Calculated properties

compound, symmetry, functional, remark, result, expt.
rhombohedral PbSTeZn, "R3m, No. 160", LDA, doubtful: it relaxed to a cell whose proportions differ from the given one's by over 8%, Hill shear modulus 23.27 GPa; Hill Young's modulus EH 62.44 GPa; elastic stiffness coefficient c11 97.36 GPa; elastic stiffness coefficient c12 51.45 GPa; elastic stiffness coefficient c13 53.67 GPa; elastic stiffness coefficient c33 81.87 GPa, -
CdHg4ZnSe6, Cm, PBEsol, doubtful, Hill shear modulus 14.91 GPa; Hill Young's modulus EH 40.92 GPa; Hill-averaged Poisson ratio 0.372; longitudinal acoustic velocity (polycrystalline average) 3.164 km/s; polycrystalline transverse sound velocity 1.428 km/s; Debye temperature from elastic constants 158.8 K, -
trigonal C4PdPtRb4, "P-3m1, No. 164", PET-OMat-S (machine-learned potential), -, Hill shear modulus 15.49 GPa; Hill Young's modulus EH 40.38 GPa; elastic stiffness coefficient c11 37.17 GPa; elastic stiffness coefficient c12 17.40 GPa; elastic stiffness coefficient c13 6.43 GPa; elastic stiffness coefficient c33 250.9 GPa, -
B20 CoSi, -, MACE-MPA-0 (machine-learned potential), -, Hill shear modulus 132.3 GPa; Hill Young's modulus EH 338.1 GPa; elastic stiffness coefficient c11 420.9 GPa; elastic stiffness coefficient c12 170.4 GPa; elastic stiffness coefficient c44 137.2 GPa, "C11 = 345.3 GPa (single crystal, 300 K), C12 = 133.2 GPa (single crystal, 6.5 K, sound velocities), C44 = 115.9 GPa (single crystal, 300 K)"
tetragonal O5PbRb6, "I4mm, No. 107", MACE-MPA-0 (machine-learned potential), -, Hill shear modulus 16.43 GPa; Hill Young's modulus EH 42.13 GPa; elastic stiffness coefficient c11 61.92 GPa; elastic stiffness coefficient c12 26.79 GPa; elastic stiffness coefficient c13 19.65 GPa; elastic stiffness coefficient c33 41.66 GPa, -
Al6P4AsSb, Cm, GFN1-xTB (tight binding), -, Hill shear modulus 32.42 GPa; Hill Young's modulus EH 84.23 GPa; Hill-averaged Poisson ratio 0.299; Vickers hardness (empirical model) 4.895 GPa; longitudinal acoustic velocity (polycrystalline average) 6.089 km/s; polycrystalline transverse sound velocity 3.260 km/s, -
hexagonal Fe6Ge3LuSi3, "P-6m2, No. 187", SevenNet-l3i5 (machine-learned potential), -, Hill shear modulus 73.34 GPa; Hill Young's modulus EH 190.9 GPa; elastic stiffness coefficient c11 258.1 GPa; elastic stiffness coefficient c12 127.0 GPa; elastic stiffness coefficient c13 76.21 GPa; elastic stiffness coefficient c33 372.2 GPa, -
trigonal Br6CdPb2, "P3m1, No. 156", rev-vdW-DF2, -, Hill shear modulus 6.90 GPa; Hill Young's modulus EH 18.16 GPa; elastic stiffness coefficient c11 30.94 GPa; elastic stiffness coefficient c12 16.03 GPa; elastic stiffness coefficient c13 10.44 GPa, -